Calculated properties

crystal; symmetry; system; functional; remark; work function [eV]; experiment
NiPdSi2; -; (010)-oriented film, thickness ≈ 11 Å, indices referred to the ordered cell, Ge substituted for the outermost Si; PBEsol; -; 4.7; -
SnHfS2Se2; -; two-dimensional structure; rev-vdW-DF2; doubtful; 6.4; -
CdI2-type VTe2; -; two-dimensional structure, 2 ML; LDA; doubtful; 4.9; VTe2 (P-3m1): work function 4.7 eV (film, 1 layer, (001) face, 300 K, synchrotron photoemission)
α-WB(110) slab; -; slab thickness = 6.6 Å; PBEsol; -; 4.7; -
MoTiN2(10-10) slab; P-3m1; slab thickness = 9.8 Å; r²SCAN+SOC; -; 4.2; -
full-Heusler Ga2IrLi(110) slab; -; slab thickness = 4.3 Å; PBEsol; -; 3.8; -
IrNiGe(001) slab; P4/nmm; slab thickness = 18.3 Å; PBE; -; 4.9; -
CoCu2; P-3m1; (0001) surface, 19.0 Å film; PBEsol; -; 5.0; -
Ti2CN(10-10) slab; R-3m; slab thickness = 3.5 Å; PBE; -; 3.2; -
B5N2P3(010) slab; Imm2; slab thickness = 14.8 Å; LDA; -; 5.4; -
ZrSSe; -; neutral Se vacancy (site 2 of 3) in a sheet, 24-atom cell; PBE; -; 4.9; -
BiGa; -; (110)-oriented film, thickness ≈ 13 Å, P substituted for the outermost Bi; PBE; -; 4.6; -